First-principles data

We ran DFT-PBEsol on orthorhombic CsInZnSe2 (Cmme, No. 67) and found that its V/N is 32.6 Å³ per atom.
We ran mBJ on monoclinic SnCdSSe (P2/m, No. 10) (-2.4% biaxial strain in the (001) plane) and found that its optical transition energy (median) is 3.616 eV.
When tetragonal TaMo2B2 (P4/mbm, No. 127) is calculated with HISS, the V/N is 11.5 Å³ per atom.
We ran DFT-PBEsol on orthorhombic Pb4S3Te (Amm2, No. 38) and found that its V/N is 27.7 Å³ per atom.
When cubic MnCo2Al (Fm-3m, No. 225) (+0.8% biaxial strain in the (110) plane) is calculated with MACE-MPA-0 (machine-learned potential), the V/N is 11.8 Å³ per atom.
We ran TASK on rhombohedral ZrTi2NbN4 (R3m, No. 160) and found that its mean density of states in a window of roughly ±0.2 eV centred on E_F is 0.406 states/eV per atom.
We ran DFT-PBEsol on monoclinic Sr2IrO4 (P2/m, No. 10) and found that its V/N is 16.5 Å³ per atom. In the lab, Sr2IrO4 (I41/acd) shows a volume of 13.89 Å³/atom (diffraction).
When C6H8N2O2 (P21/c) (at 2 GPa) is calculated with HSE06+D3(BJ), the calculated E_g (direct) is 3.251 eV and the hole effective mass m_h* harmonically averaged over directions is 2.184 m_e.
We ran RPA@r2SCAN on tetragonal Nb3MoRu2 (P4/mmm, No. 123) and found that its E_form is -0.24 eV atom⁻¹.
We ran PBEsol+D3(BJ) on PbHgZnTe3 (I4mm) (remark: doubtful: it includes the strain energy of another functional's geometry) and found that its E_form is -0.08 eV atom⁻¹.
We ran GAM on ZrMoSi (Pnma) and found that its mean density of states in a window of roughly ±0.4 eV centred on E_F is 0.474 states/eV per atom.
When hexagonal Hf5AlC2 (P-6m2, No. 187) is calculated with PET-OMat-S (machine-learned potential), the V/N is 17.4 Å³ per atom.
We ran DFT-HSE06 on Rh2NiAl4 (R-3m) (-4.5% biaxial strain in the (0001) plane) and found that its calculated E_g is 0.00 eV.
We ran HISS on triclinic C16H11ClO (P1, No. 1) (+0.75% uniaxial strain along [010]) and found that its calculated E_g (direct) is 3.388 eV and its hole effective mass m_h* harmonically averaged over directions is 2.712 m_e.
We ran DFT-PBEsol on triclinic CsRb3Cd4O2Se4 (P1, No. 1) and found that its V/N is 27.2 Å³ per atom.
We ran SevenNet-l3i5 (machine-learned potential) on tetragonal Yb2NiPdSb2 (P-4m2, No. 115) and found that its elastic tensor component C44 is 14.96 GPa, its ν_H is 0.359, its longitudinal wave velocity of the polycrystalline aggregate is 3.271 km/s, its transverse wave speed c_T in a polycrystalline solid is 1.533 km/s and its Debye temperature derived from elastic moduli is 180.5 K.
When Rb2Al2Se3S (P1) is calculated with DFT-HSE06, the a-axis lattice constant is 5.967 angstrom, the unit-cell parameter b is 7.186 angstrom, the unit-cell parameter c is 7.186 angstrom, the density is 3.200 g cm⁻³, the mean nearest-neighbour (NN) spacing is 2.628 angstrom and the shortest bond length from Al to its first coordination sphere is 2.249 angstrom.
We ran DFT-r2SCAN on TiMoAuAl5 (Pmm2) and found that its V/N is 15.4 Å³ per atom.
We ran DFT-r2SCAN on Ga3P2As (Immm) and found that its V/N is 17.5 Å³ per atom.
When monoclinic Cs2UO2I4 (C2/m, No. 12) is calculated with BEEF-vdW, the frequency of the lowest Γ-point optical mode (negative values denote imaginary frequencies) is 21.71 1/cm.
When triclinic MnAu2Ag6 (P-1, No. 2) is calculated with DFT-r2SCAN, the mean density of states in a window of roughly ±0.2 eV centred on E_F is 0.308 states/eV per atom, the spin polarization P close to the Fermi level is -12.26 % and the maximum spin magnetic moment on a single atom is 4.277 μB.
When Ga2GeN (P63/mmc) (at 6 GPa) is calculated with DFT-r2SCAN, the a-axis lattice constant is 3.113 angstrom, the unit-cell parameter c is 12.58 angstrom, the density is 7.108 g cm⁻³, the mean nearest-neighbour (NN) spacing is 2.282 angstrom, the shortest bond length from N to its first coordination sphere is 2.159 angstrom and the distance from nitrogen to the furthest atom in its first coordination sphere is 2.159 angstrom.
When Lu2S3 (Pnma) (-2% uniaxial strain along [001]) is calculated with PET-OMat-S (machine-learned potential), the strain energy per atom is 1.947 meV/atom and the uniaxial stress (tension positive) is -1.554 GPa.
We ran WC on hexagonal LaYNi4Ga2 (P-6m2, No. 187) and found that its E_form is -0.54 eV atom⁻¹.